DFT results

compound	space group	system	theory	remark	result	observed
TiGe2	P6222	-	HSE	-	volume 16 Å³ per atom	TiGe2 (Fddd): volume 15.97 Å³/atom (diffraction)
CaY3	P63/mmc	-	HSE	-	density of states within about 0.2 eV of the Fermi level 1.849 states/eV per atom	-
ZrS	-	(100)-cut slab, ca. 9 Å thick, outermost sulfur exchanged for tellurium	HISS	-	density of states within about 0.2 eV of the Fermi level 0.600 states/eV per atom	-
SrZrAs2O8	C2/m	Sn substituting for As, site fraction 1/6	HSE	-	theoretical widest gap near the Fermi level 2.831 eV; theoretical gap between filled and empty levels 2.586 eV; net spin moment of the cell 1 μB; largest spin moment on one atom 0.855 μB	-
Cd5ZnTe6	I222	Sb substituting for Te (next to 3 Cd and 1 Zn), site fraction 1/12	HSE	doubtful: it includes the strain energy of another functional's geometry	substitution energy 1.8 eV	-
K4PtP2	R-3m	neutral P vacancy, 28-atom cell, from the pure elements	PET-OMat-S (machine-learned potential)	-	defect formation energy 1.8 eV	-
SnSi2	P2/m	neutral Si on the Sn site (next to 2 Si and 2 Sn), 24-atom supercell, Sn-rich conditions	r2SCAN+rVV10	-	defect formation energy -0.4 eV	-
RbCuFCl2	I4/mcm	(1 0 0) surface, 3.6 Å thin film	r²SCAN	-	surface energy 0.2 J/m²	-
Cu4ZnAl	C2/m	(0 1 0) surface, 7.0 Å thin film	HSE	-	work function 4.3 eV	-
LiCu2TaSe4	P-42m	As substituting for Se, 1 in 16	r²SCAN	-	substitution energy 2.0 eV	-
Zr2NbRh	P4/mmm	Ir substituting for Rh, 1 in 8	r²SCAN	-	density of states within about 0.4 eV of the Fermi level 0.941 states/eV per atom	-
Bi2Se2Te	R3m	two-dimensional (2D) nanosheet, 1-layer slab	DFT-LDA	doubtful	electron affinity 4.7 eV	-